{"compound": "K₂AgSb", "space_group": "Cmcm", "system": "under uniaxial strain of -0.75% in the [100] direction", "method": "HSE", "theoretical minimum direct band gap [eV]": 1.954, "strain energy per atom [meV per atom]": 0.245, "tension-positive uniaxial stress [GPa]": -0.278}
{"compound": "Zn₂Ga₃ScO₈", "space_group": "R3̄m", "method": "GGA-PBEsol", "m_e* [m_e]": 0.26}
{"compound": "FeIr₂Rh", "space_group": "I4̄m2", "method": "GGA-PBEsol", "compression modulus [GPa]": 284}
{"compound": "Y₂Sc₃In₂N₇", "space_group": "R3m", "system": "ε_biax = -3% in the (0001) plane", "method": "PET-OMat-S (machine-learned potential)", "cell volume per atom [Å^3/atom]": 12}
{"compound": "Ta₂MoNi", "space_group": "P4/mmm", "method": "EAM (force field)", "compression modulus [GPa]": 176}
{"compound": "CaZr₂TeO₈", "space_group": "Cmmm", "system": "ε_biax = +3% in the (001) plane", "method": "GGA-PBEsol", "remark": "without LO-TO splitting", "highest Γ-point phonon frequency [1/cm]": 714}
{"compound": "SrCaF4", "space_group": "P4/nmm", "system": "2 + 2 superlattice", "method": "LDA", "theoretical band gap [eV]": 6.7}
{"compound": "ScAl2CNO", "space_group": "R-3m", "system": "+3% uniaxial strain along [11-20]", "method": "GGA-PBEsol", "remark": "without LO-TO splitting", "highest Γ-point phonon frequency [1/cm]": 749}
{"compound": "TiNi₂B₂", "space_group": "I4/mmm", "method": "GGA-PBEsol", "density of states N(E) averaged over approximately E_F ± 0.2 eV [states/eV per atom]": 0.571, "G_Hill [GPa]": 155.0, "Young's modulus E in the Hill approximation [GPa]": 387.8, "elastic stiffness constant C11 [GPa]": 401.9, "elastic stiffness constant C12 [GPa]": 201.1, "elastic stiffness constant C13 [GPa]": 165.1}
{"compound": "CdZn₃S₄", "space_group": "R3m", "system": "external pressure of 3 GPa", "method": "DD-r2SCANH", "theoretical minimum direct band gap [eV]": 3.363, "experiment": "Cd0.25Zn0.75S (alloy, P63mc): band gap = 3.2 eV (film, optical absorption)"}
{"compound": "AgInSiTe₄", "space_group": "I4̄", "method": "r²SCAN", "remark": "doubtful", "m_e* [m_e]": 0.30}
{"compound": "MgCd₃Se₄", "space_group": "Pmm2", "method": "GGA-PBEsol", "remark": "doubtful", "⟨ε_∞⟩": 6.834, "long-wavelength index of refraction (isotropic average)": 2.614}